Task: estimate the r2SCAN+rVV10 result for Pb₂Si₄C₃Ge₃ in P3m1, #156.
Answer: electronic density of states near the Fermi level (within about 0.4 eV) 0.187 states/eV per atom

Task: estimate the DFT (PBEsol) result for GaBAsSb in R3m, #160.
Answer: cell volume per atom 20 Å³ per atom

Task: estimate the DFT (PBE) result for a sheet of ordered AlSe₀.₅S₀.₅.
Answer: computed smallest direct gap 1.793 eV

Q: What does MACE-MPA-0 (machine-learned potential) give for CoPtSi4 in P4/mmm?
A: The K_0 is 154 GPa.

Q: What does DFT (PBE) give for a sheet of InGaSeTe (-1.2% biaxial strain in its plane)?
A: The m_e* is 0.15 m_0.

Q: What does DFT (PBEsol) give for GeSnO4 in Cmmm (-3% uniaxial strain along [010])?
A: The computed smallest direct gap is 1.074 eV.

Q: What does PW91 give for ordered Ga₀.₅Al₀.₅P in P4̄m2, #115?
A: The cell volume per atom is 21 Å³ per atom.

Q: What does rev-vdW-DF2 give for a sheet of GeSb2Se2Te2 (remark: doubtful)?
A: The electron affinity (EA) is 5.5 eV.

Task: estimate the r2SCAN meta-GGA result for Ba2SnTiO6 in P4mm (started as P4mm).
Answer: E_form -3.0 eV/atom

Q: What does DFT (PBEsol) give for GaAlO₃ in Cm, #8?
A: The m_e* is 0.31 m_0.

Q: What does MACE-MPA-0 (machine-learned potential) give for SrCaMoO4 in I4mm (remark: without LO-TO splitting)?
A: The highest optical phonon frequency at Γ is 631 cm^-1.

Task: estimate the r2SCAN meta-GGA result for ZrVP in Pnma (-1.5% biaxial strain in the (100) plane).
Answer: electronic density of states near the Fermi level (within about 0.4 eV) 0.449 states/eV per atom, ΔE vs. the undeformed cell 7.713 meV atom⁻¹ and half-trace of the in-plane stress tensor (compression negative) -5.331 GPa

Q: What does DFT (PBEsol) give for Sr2TiSnO6 in P4/mmm (remark: doubtful)?
A: The m_e* is 0.64 m_0.

Task: estimate the MACE-MPA-0 (machine-learned potential) result for CuAu-ordered InGaSb2 in P-4m2 (+1.2% uniaxial strain along [100]).
Answer: minimum optical phonon frequency ω_min at the Γ point (imaginary modes negative) 50.76 cm^-1

Experiment gives LaPb3 (Pm-3m) a volume of 29.52 Å³/atom (diffraction).
Q: What does PBE+D3 give for AuCu3-type LaPb₃?
A: The cell volume per atom is 30 Å³ per atom.

Q: What does r2SCAN meta-GGA give for AuCu in Amm2?
A: The electronic density of states near the Fermi level (within about 0.2 eV) is 0.239 states/eV per atom and the avg. Fermi velocity v_F is 12.36 10⁵ m/s.

Q: What does DFT-LDA give for ordered AlP₀.₅As₀.₅ in P4̄m2, #115?
A: The K_0 is 81 GPa.

Task: estimate the SevenNet-0 (machine-learned potential) result for KInHf2O6 in P4/mmm.
Answer: E_form -2.5 eV/atom

Q: What does rev-vdW-DF2 give for TiSSe in P6₃mc, #186 (remark: doubtful)?
A: The electronic density of states near the Fermi level (within about 0.4 eV) is 0.355 states/eV per atom.

Task: estimate the PBE+D3(BJ) result for ZrSeTe in R3m, #160 (on the lattice of MoSeTe).
Answer: electronic density of states near the Fermi level (within about 0.2 eV) 0.847 states/eV per atom and avg. Fermi velocity v_F 3.236 10⁵ m/s

Task: estimate the r2SCAN meta-GGA result for Sr3V2O8 in R-3m (remark: doubtful).
Answer: harmonic mean of the directional hole effective masses 2.208 m_0

Task: estimate the PBE+U result for EuZnAl in Pnma, #62.
Answer: a-axis length 7.741 Å, lattice parameter b 4.707 Å and cell length c 7.753 Å

Q: What does HSE06@PBE give for a sheet of Hf₂ZrS₂Se₄ (+0.75% uniaxial strain in its plane, at right angles to a shortest lattice vector)?
A: The computed bandgap is 1.7 eV.

Task: estimate the RPBE result for a sheet of CrBr₃.
Answer: maximum atom-resolved spin moment 3.177 μB